1. monoclinic Bi2Ni3Sn2 (Cm), under 9 GPa pressure: GGA-PBEsol lattice constant a 12.10 angstrom, cell length b 4.021 angstrom, lattice parameter c 5.247 angstrom, calculated density 11.22 g/cm³, mean NN distance 2.560 angstrom, shortest center-to-vertex distance in the Bi coordination polyhedron 2.573 angstrom
2. hexagonal AgAsSr (P63/mmc), [1-100] axis strained uniaxially by +1.2%: MACE-MPA-0 (machine-learned potential) total energy per atom referenced to zero strain 1.027 meV atom⁻¹, stress along the uniaxial loading direction (positive for tension) 1.067 GPa
3. monoclinic LaO4Ta (C2/m): GGA-PBEsol mean atomic volume 16.5 Å^3/atom; vs experiment: LaO4Ta (Cmc21): volume 13.72 Å³/atom (diffraction)
4. orthorhombic BiO4Sb (Cmmm): GW (G0W0@PBE) calculated Eg^dir 2.709 eV
5. cubic IRb (Fm-3m), cell parameters taken from RbBr: GGA-PBE direction-averaged optical dielectric constant 3.027, n∞ (orientational average) 1.740, birefringence n∥ − n⊥ relative to the optic axis 0.000; vs experiment: unstrained IRb (Fm-3m): refractive index 1.64; unstrained IRb (rock salt, Fm-3m): electronic permittivity 2.61
6. AgTlZn2H6 (P4/mmm), at 5 GPa: PET-OMat-S (machine-learned potential) mean atomic volume 10.1 Å^3/atom
7. orthorhombic B2CoFe (Pmc21): GGA-PBEsol mean atomic volume 7.6 Å^3/atom
8. tetragonal AlO3Sc (I4/mcm), under 12 GPa pressure: MACE-MPA-0+D3(BJ) (machine-learned potential) mean atomic volume 8.9 Å^3/atom; vs experiment: AlO3Sc (Pnma) at ambient pressure: volume 9.30 Å³/atom (283 K, diffraction)
9. cubic CoMnRuSi (F-43m): GGA-PBE N(E) within ~0.2 eV of EF 0.539 states/eV per atom, mean carrier speed at the Fermi energy 1.711 10⁵ m/s, spin polarization around the Fermi energy 95.04 %, largest local magnetic moment (spin contribution) 2.896 μ_B
10. orthorhombic C4NbTa3 (Cmmm): WC N(E) within ~0.2 eV of EF 0.333 states/eV per atom
11. hexagonal C4Mo2TaW (P-6m2): GGA-PBE mean atomic volume 12.4 Å^3/atom
12. Na3NbO8 (I-42m), +2% biaxial strain in the (001) plane, other dimensions held: PW91 CBM effective mass 2.46 m0
13. hexagonal CoCu (P-6m2), [11-20] axis strained uniaxially by -0.8%: GGA-PBEsol N(E) within ~0.2 eV of EF 1.029 states/eV per atom, mean carrier speed at the Fermi energy 3.147 10⁵ m/s, spin polarization around the Fermi energy -67.84 %, largest local magnetic moment (spin contribution) 1.689 μ_B, total energy per atom referenced to zero strain 0.688 meV atom⁻¹
14. cubic CoFe (Pm-3m): PET-OMat-S (machine-learned potential) mean atomic volume 11.5 Å^3/atom; vs experiment: volume 11.66 Å³/atom (diffraction)
15. cubic BrNaO6Sr2 (Fm-3m): MACE-MPA-0 (machine-learned potential) compression modulus 92 GPa
16. rhombohedral LiO3Sb (R-3), -4.5% (11-20) biaxial strain, out-of-plane dimension fixed: PET-OMAD-S+D3(BJ) (machine-learned potential) total energy per atom referenced to zero strain 30.46 meV atom⁻¹, direction-averaged in-plane stress σip (positive for tension) -11.09 GPa